compound	symmetry	case	functional	remark	result	lab value
orthorhombic ordered Mg0.4Zn0.6S	No. 44	+0.5% uniaxial strain along [010]	HSE06	-	calculated band gap Eg 3.66 eV	-
1T-NbS2	-	-1.5% uniaxial strain along [0001]	GFN1-xTB (tight binding)	doubtful: it relaxed to a cell whose proportions differ from the given one's by over 8%	calculated band gap Eg 0.00 eV	unstrained NbS2 (2H, P63/mmc): band gap = 0 eV (a metal, no gap)
tetragonal Rh2PtMn	No. 123	at 2.5 GPa	BEEF-vdW	-	net magnetic moment μ 0.86 μB/atom	-
trigonal InGeS3	No. 162	-	PET-OMAD-S+D3(BJ) (machine-learned potential)	-	single-crystal elastic constant C44 11.75 GPa; VRH Poisson's ratio 0.249	-
tetragonal Zn2Ir2TiHfMg2	No. 115	-	r2SCAN	-	formation energy per atom -0.52 eV atom⁻¹	-
rhombohedral Ge3Bi2Te6	No. 160	at 4 GPa	HSE06	-	DOS near EF (about ±0.4 eV) 0.193 states/eV per atom	-
Ni7PtSn8	P-3m1	-1.5% uniaxial strain along [1-100]	PBEsol	-	DOS near EF (about ±0.4 eV) 0.456 states/eV per atom; strain-induced change in total energy 1.332 meV per atom; uniaxial tensile stress (negative in compression) -1.692 GPa	-
CuMn2Al3	P4/mmm	-	SevenNet-0 (machine-learned potential)	without LO-TO splitting	highest Γ-point phonon frequency 342 cm^-1	-
trigonal MoTiS2Se2	No. 156	-1.5% uniaxial strain along [11-20]	rVV10	-	cell volume per atom 20.3 Å³ per atom	-
rhombohedral InAgSe2	No. 166	-1% uniaxial strain along [11-20]	r2SCAN	-	length of lattice vector a 3.964 Å; cell parameter along the c axis 19.96 Å; mass density 7.027 g/cm3; average Poisson strain 0.329 %	InAgSe2 (α-NaFeO2 type, R-3m): a = 3.947, c = 19.884 Å (300 K, metastable high-pressure phase at 1 bar); unstrained InAgSe2 (chalcopyrite, I-42d): density = 5.8 g/cm³
Ir10CuPd	P-6m2	-	PBEsol	-	cell volume per atom 14.0 Å³ per atom	-
Tl2MnF6	P-3m1	-	r2SCAN	-	CBM effective mass 3.62 m_0	-
B-Ta2O5	-	-1.5% uniaxial strain along [100]	PBEsol	-	CBM effective mass 1.50 m_0	-
rhombohedral TiCuNS	No. 166	at 4 GPa	r2SCAN	-	volume strain εV -2.589 %	-
triclinic C12H12Cl4N2Pt	No. 2	-	HISS	-	CBM effective mass 0.94 m_0	-
β-TiAl2O5	-	-	r2SCAN	-	cell volume per atom 10.2 Å³ per atom	-
LaTaSbO6	P312	on the lattice of LaRuSbO6	vdW-DF-cx	-	calculated band gap Eg 0.00 eV	-
monoclinic Sn2Na2O5	No. 12	-	MACE-MPA-0 (machine-learned potential)	-	polycrystalline shear modulus in the Voigt-Reuss-Hill approximation 23.45 GPa; Young's modulus (Voigt–Reuss–Hill average) 61.60 GPa; VRH Poisson's ratio 0.313; longitudinal sound speed in the polycrystalline material 4.658 km s⁻¹; vt (polycrystal) 2.429 km s⁻¹; θD^el 315.5 K	-
Cu2SnS3	P-3m1	-	PBEsol	-	mass density 5.790 g/cm3; average nearest-neighbor distance ⟨dNN⟩ 2.500 Å; length of lattice vector a 3.618 Å; cell parameter along the c axis 8.652 Å; mean Cu-site bond distance (CN = 6) 2.474 Å	Cu2SnS3 (ZnS type, F-43m): density = 4.74 g/cm³ (X-ray)
orthorhombic SnInAu6	No. 65	-	rSCAN	doubtful: it includes the strain energy of another functional's geometry	formation energy per atom -0.07 eV atom⁻¹	-
trigonal NiCs2TeO6	No. 164	on the lattice of Cs2PdTeO6	r2SCAN	-	bulk modulus K 31 GPa	-
trigonal TiCrMo2N4	No. 164	-	HSE12s	-	DOS near EF (about ±0.2 eV) 0.217 states/eV per atom; polycrystalline shear modulus in the Voigt-Reuss-Hill approximation 228.6 GPa; Young's modulus (Voigt–Reuss–Hill average) 560.8 GPa; single-crystal elastic constant C11 622.4 GPa; single-crystal elastic constant C12 223.1 GPa; single-crystal elastic constant C13 145.2 GPa	-
tetragonal Pd4TiGe3	No. 139	-	r2SCAN	-	mass density 9.340 g/cm3; average nearest-neighbor distance ⟨dNN⟩ 2.682 Å; length of lattice vector a 4.526 Å; cell parameter along the c axis 12.00 Å; mean Pd-site bond distance (CN = 8) 2.716 Å	-
monoclinic InCs2Sb	No. 11	-	HSE06	-	smallest first-neighbour distance of indium 2.930 Å; distance from In to its farthest first-shell neighbor 2.930 Å	-
wakefieldite (VYO4)	-	+2% biaxial strain in the (100) plane	PET-OMat-S (machine-learned potential)	-	strain-induced change in total energy 9.343 meV per atom; mean in-plane stress σ∥ (positive = tensile) 5.235 GPa	-
rhombohedral Fe7Nb6	No. 166	-	HSE06	-	DOS near EF (about ±0.4 eV) 0.606 states/eV per atom; DOS spin polarization near EF 26.06 %; maximum site-projected spin moment 2.933 Bohr magnetons	-
hexagonal In3PdRh2Y3	No. 189	-	PBEsol	-	DOS near EF (about ±0.2 eV) 0.593 states/eV per atom	-
triclinic C4H5BrN2O	No. 2	at 1 GPa	r2SCAN+rVV10	-	cell volume per atom 10.0 Å³ per atom	C4H5BrN2O (P-1) at ambient pressure: volume = 11.53 Å³/atom (293 K, diffraction)
hexagonal Cu2CeLaGe2	No. 187	-	PBEsol	doubtful	DOS near EF (about ±0.4 eV) 1.847 states/eV per atom	-
tetragonal Ru2BaSb2	No. 139	-	SG4	-	DOS near EF (about ±0.2 eV) 0.399 states/eV per atom	-
tetragonal SnAuPd2	No. 123	-	r2SCAN	-	cell volume per atom 16.9 Å³ per atom	-
Mo2W2S7Te	P3m1	-	GFN1-xTB (tight binding)	doubtful: it relaxed to a cell whose proportions differ from the given one's by over 8%	single-crystal elastic constant C13 15.55 GPa; single-crystal elastic constant C33 100.2 GPa; single-crystal elastic constant C44 11.81 GPa; VRH Poisson's ratio 0.261	-